formula	space group	case	method	result	observed
Sn2GeSiO8	Cmm2	-	DFT-LDA	lattice constant a 6.350 angstrom; lattice constant b 6.366 angstrom; unit-cell parameter c 5.997 angstrom; ρ 6.386 g/cm3; mean nearest-neighbor separation 1.861 angstrom	-
NiPS3	C2/m	-	r²SCAN+rVV10	lattice constant a 5.799 angstrom; lattice constant b 10.04 angstrom; unit-cell parameter c 6.622 angstrom; ρ 3.346 g/cm3; mean nearest-neighbor separation 2.112 angstrom; conventional unit-cell parameter β 107.0 °	a = 5.812 Å (on the paper's own axes)
D023 HfAl3	-	ε_biax = +2% in the (110) plane	r2SCAN meta-GGA	lattice constant a 4.000 angstrom; unit-cell parameter c 17.40 angstrom; ρ 6.191 g/cm3; mean nearest-neighbor separation 2.792 angstrom; minimum first-shell distance around Al 2.791 angstrom; longest Al–neighbour distance in the first coordination sphere 3.025 angstrom	unstrained HfAl3 (I4/mmm): a = 3.988, c = 17.157 Å (diffraction); unstrained HfAl3 (I4/mmm): density = 6.31 g/cm³ (X-ray)
L10 NiFe	-	ε_biax = +0.5% in the (001) plane	DFT (PBE)	lattice constant a 2.530 angstrom; unit-cell parameter c 3.567 angstrom; ρ 8.329 g/cm3; mean nearest-neighbor separation 2.526 angstrom; minimum first-shell distance around Ni 2.526 angstrom; longest Ni–neighbour distance in the first coordination sphere 2.530 angstrom	unstrained NiFe (tetrataenite, P4/mmm): density = 8.275 g/cm³ (calculated from cell); unstrained NiFe (tetrataenite, tetraauricupride type, P4/mmm): a = 2.533, c = 3.582 Å (primitive tetragonal cell, Z=1)
zinc-blende GaSb	F-43m	-	DFT (PBE)	lattice constant a 6.217 angstrom; ρ 5.293 g/cm3; mean nearest-neighbor separation 2.692 angstrom	a = 6.096 Å (cubic, 300 K), density = 5.61 g/cm³ (300 K)
WTe2	Pmn2_1	-	PBE+D3(BJ)	lattice constant a 3.483 angstrom; lattice constant b 6.264 angstrom; unit-cell parameter c 13.62 angstrom; ρ 9.810 g/cm3; mean nearest-neighbor separation 2.747 angstrom; minimum first-shell distance around W 2.713 angstrom	a = 6.282, b = 3.496 Å (orthorhombic Td, (literature setting, quoted experimental lattice constant, on the paper's own axes), density = 9.43 g/cm³
NbSb2	C2/m	-3.6% biaxial strain in the (010) plane	r2SCAN meta-GGA	lattice constant a 9.915 angstrom; lattice constant b 3.789 angstrom; unit-cell parameter c 8.095 angstrom; ρ 8.492 g/cm3; mean nearest-neighbor separation 2.810 angstrom; minimum first-shell distance around Sb 2.735 angstrom	NbSb2 (C2/m): a = 10.233, b = 3.63, c = 8.329 Å (powder X-ray diffraction, on the paper's own axes); unstrained NbSb2 (monoclinic, C2/m): density = 8.22 g/cm³
Al7P2As5	R3m	+0.5% biaxial strain in the (0001) plane	DFT (PBE)	lattice constant a 4.028 angstrom; unit-cell parameter c 68.52 angstrom; ρ 3.236 g/cm3; mean nearest-neighbor separation 2.443 angstrom; minimum first-shell distance around P 2.388 angstrom; longest P–neighbour distance in the first coordination sphere 2.439 angstrom	-
GaAlNAs	Pmm2	-	DFT (PBE)	lattice constant a 3.536 angstrom; lattice constant b 3.674 angstrom; unit-cell parameter c 5.104 angstrom; ρ 4.649 g/cm3; mean nearest-neighbor separation 2.116 angstrom	-
SrNi2As2	I4/mmm	external pressure of 1.5 GPa	DFT (PBE)	lattice constant a 4.159 angstrom; unit-cell parameter c 10.28 angstrom; ρ 6.628 g/cm3; mean nearest-neighbor separation 2.554 angstrom; ⟨d⟩ from the Sr site to its 16 NNs 3.286 angstrom	SrNi2As2 (ThCr2Si2-type tetragonal, I4/mmm) at ambient pressure: a = 4.137, c = 10.188 Å (single crystal, 124 K, single-crystal x-ray diffraction)
CrMnO4	P2_1/m	-	DFT (PBEsol)	lattice constant a 4.628 angstrom; lattice constant b 2.871 angstrom; unit-cell parameter c 9.117 angstrom; ρ 4.689 g/cm3; mean nearest-neighbor separation 1.879 angstrom; conventional unit-cell parameter β 91.40 °	-
Fe2Pt3Ni3	Cmmm	uniaxial [010] strain of -3%	DFT (PBE)	lattice constant a 7.670 angstrom; lattice constant b 7.379 angstrom; unit-cell parameter c 3.691 angstrom; ρ 13.88 g/cm3; mean nearest-neighbor separation 2.585 angstrom; minimum first-shell distance around Pt 2.610 angstrom	-